Simulation summary

Calculations on ordered ZrS$_{1.25}$Se$_{0.75}$ [Cm] (on the lattice of Sn4S5Se3) with DFT (PBEsol) (remark: doubtful: the gap is so narrow that the bands may be crossed or inverted) yield a calculated minimum direct energy gap of 0.093 eV.

With PBE0, we obtain for ordered GaTe$_{0.5}$Se$_{0.25}$S$_{0.25}$ [Pm] a calculated minimum direct energy gap of 2.451 eV.

With HSE06@PBE, we obtain for WSSe [P-6m2] a calculated minimum direct energy gap of 1.539 eV. Experimentally, WSSe (alloy, P63/mmc) has an optical gap of 1.77 eV (1 layer, micro-photoluminescence peak).

Calculations on Ba$_{2}$AlNbO$_{6}$ [P4/mmm] with DFT (PBEsol) yield a calculated minimum direct energy gap of 0.785 eV.

Calculations on MoSeTe [P-6m2] (-1.5% biaxial strain in the (0001) plane) with HSE06@PBE yield a calculated minimum direct energy gap of 1.373 eV.

Calculations on HfZrO4 [P-4m2] (+1.6% uniaxial strain along [001]) with GW (G₀W₀@LDA) yield a calculated minimum direct energy gap of 6.250 eV.

Calculations on CaWO$_{4}$ [I4$_{1}$/a] with HSE06@PBE yield a calculated minimum direct energy gap of 5.955 eV.

Calculations on BaAg$_{2}$TiSe$_{4}$ [I222] with DFT (PBEsol) (remark: doubtful: the gap is so narrow that the bands may be crossed or inverted) yield a calculated minimum direct energy gap of 0.030 eV.

With HSE03, we obtain for ordered Sn$_{0.5}$Si$_{0.5}$O$_{2}$ [P2] (+2% biaxial strain in the (001) plane) a calculated minimum direct energy gap of 4.292 eV.

Calculations on Ga5Al3Se8 [P3m1] (+2% biaxial strain in the (0001) plane) with PBE+D3(BJ) yield a calculated minimum direct energy gap of 0.784 eV.

Calculations on ordered In$_{0.5}$Ga$_{0.5}$As [P3m1] with B3LYP (remark: doubtful: the run may have ended in a false, metastable or unconverged electronic or spin state) yield a calculated minimum direct energy gap of 0.559 eV. Experimentally, In0.5Ga0.5As (alloy, F-43m) has a band gap of 0.81 eV.

Calculations on rock salt CsI with r2SCAN meta-GGA yield a calculated minimum direct energy gap of 4.472 eV. Experiment gives CsI (Pm-3m) a band gap of 6.2 eV.

Calculations on Pb$_{3}$ZrTi$_{2}$O$_{9}$ [Pmm2] (-4.5% biaxial strain in the (010) plane) with HSE06 hybrid DFT yield a calculated minimum direct energy gap of 3.527 eV.

With HSE06@PBE, we obtain for Ba3GeO5 [I4/mcm] a calculated minimum direct energy gap of 4.381 eV.

With HSE06@PBE, we obtain for rhombohedral LaAlO$_{3}$ [R-3c] (+1% biaxial strain in the (11-20) plane) a calculated minimum direct energy gap of 5.391 eV. Experimentally, unstrained LaAlO3 (perovskite, R-3c) has a band gap of 5.6 eV.

Calculations on ordered Ge$_{0.25}$Si$_{0.75}$O$_{2}$ [C2] (+2.4% uniaxial strain along [010], other dimensions held) with HSE06@PBE yield a calculated minimum direct energy gap of 6.698 eV.